Simulation summary

At the SevenNet-0 (machine-learned potential) level, hexagonal Ag3Ca3AsP2 (P-6) shows a bulk modulus of 64 GPa.
At the PBEsol level, a nanosheet of TiBr3 (titanium(III) bromide) (remark: doubtful) shows an electronic density of states near the Fermi level (within about 0.4 eV) of 0.766 states/eV per atom and a spin polarisation in the vicinity of the Fermi level of 97.06 %.
At the PET-MAD-S 1.6 (machine-learned potential) level, TiAl2 (Cmmm) shows a formation energy of -0.47 eV/atom.
According to LAK, a Sb_Ti center in dolomite-type BaB2TiO6 (1 in 4) has a cell spin magnetic moment of 1 μB and a maximum local spin moment of 0.295 μB.
At the PBEsol level, orthorhombic NiCoB2 (Pmn21) shows a calculated E_gap of 0.00 eV.
According to PBEsol, the (100) orthorhombic PbBa surface (Cmcm) (10.6 Å film) has a mean nearest-neighbour (NN) spacing of 3.315 angstrom, a distance between the top and bottom atomic planes of the slab of 8.144 angstrom and a minimum interatomic distance of 3.028 angstrom.
According to LDA, a nanosheet of In6Te5S has a calculated E_gap of 1.48 eV.
According to r²SCAN, the (100) monoclinic GaAlAg2As2I2 surface (C2) (15.3 Å film) (remark: doubtful: it includes the strain energy of another functional's geometry) has a specific surface energy of 0.54 J/m^2.
At the RPBE level, the (0001) surface of NbCo3 (P63/mmc) (8.3 Å film) shows an electronic density of states near the Fermi level (within about 0.2 eV) of 1.734 states/eV per atom.
According to PBEsol, Cr3Si-type V3As has a lattice parameter a of 4.672 angstrom, a density ρ of 7.417 g/cm3, a mean nearest-neighbour (NN) spacing of 2.405 angstrom and an average bond length from V to its 14 closest atoms of 2.715 angstrom. As measured, it has a = 4.75 Å (powder).
At the optB88-vdW level, a H_i⁰ center in trigonal Na2H (P-3m1) (27-atom cell, H-rich) (remark: doubtful: it includes the strain energy of another functional's geometry) shows a formation enthalpy of -0.22 eV.
According to vdW-DF, a nanosheet of SiGe3H has a calculated E_gap of 0.52 eV.